Calculated properties

When ordered Ga1.5Al0.5O3 (Cm, No. 8) is calculated with MACE-MPA-0+D3(BJ) (machine-learned potential), the average volume per atom is 10.3 Å3/atom.

We ran LDA on AlBAsSb (R3m, No. 160) and found that its ΔEf is 0.26 eV per atom.

We ran Stillinger-Weber (force field) on ordered ZnTe0.5Se0.5 (P3m1, No. 156) (remark: without LO-TO splitting) and found that its maximum zone-center phonon frequency (no LO-TO splitting) is 319 cm⁻¹.

When a two-dimensional structure of ordered Sn0.5Ge0.5O (+1.2% uniaxial strain along a shortest lattice vector) is calculated with PBEsol, the electron affinity (EA) is 2.59 eV.

When Zr5TiN6 (zirconium titanium nitride) (Pmmm, No. 47) is calculated with PBEsol, the average volume per atom is 11.4 Å3/atom.

We ran optB88-vdW on HfSnS2Se2 (P3m1, No. 156) (-1% biaxial strain in the (0001) plane) and found that its energy difference ΔE with respect to the unstrained lattice is 2.201 meV atom⁻¹ and its average in-plane normal stress (+ tensile, − compressive) is -1.419 GPa.

When the Ta-W-Al compound TaWAl10 (P312, No. 149) is calculated with EAM (force field), the second-order elastic constant C44 is 13.73 GPa, the Poisson's ratio (Voigt–Reuss–Hill average) is 0.376, the isotropic aggregate VP is 4.274 km s⁻¹, the transverse sound velocity vt of the polycrystalline aggregate is 1.906 km s⁻¹ and the Debye temperature from elastic constants is 249.7 K.

We ran PBEsol on InB2Sb2As (P3m1) (at 6 GPa) and found that its calculated band gap Eg is 0.00 eV.

We ran PBEsol on the Cu-Zn compound Cu3Zn2 (R-3m, No. 166) and found that its bulk modulus B0 is 152 GPa.

When the Ta-V-W compound TaVW2 (P2/m, No. 10) is calculated with PBE, the Debye temperature from elastic constants is 291.7 K.

When Li6Hf2S7 (lithium hafnium sulfide) (C2/c, No. 15) is calculated with SevenNet-0 (machine-learned potential), the lowest Γ-point phonon frequency excluding acoustic modes (imaginary reported as negative) is 47.18 cm⁻¹.

We ran GLLB-SC on TiSi5N8 (I-4, No. 82) and found that its harmonic average of the effective mass of holes over crystal directions is 1.464 m₀.

We ran PBE on ordered W0.5Mo0.5N (P63/mmc, No. 194) and found that its second-order elastic constant C33 is 757.5 GPa and its second-order elastic constant C44 is 204.7 GPa.

When geikielite (MgTiO3) (R-3) (at 2.5 GPa) is calculated with LDA (remark: doubtful), the CBM effective mass is 3.47 m₀.

When α-NaFeO2-type LiInSe2 (R-3m, No. 166) is calculated with PBE0@PBE, the calculated lowest direct bandgap is 2.446 eV. Measurements on LiInSe2 (Pna21) find a band gap of 2.8 eV (295 K, optical absorption).

We ran PBE on MgS (Fm-3m) (on the lattice of MgSe) (remark: without LO-TO splitting) and found that its maximum zone-center phonon frequency (no LO-TO splitting) is 105 cm⁻¹. In experiments on unstrained MgS (Fm-3m), the highest zone-centre phonon is 240 cm⁻¹ (infrared spectroscopy).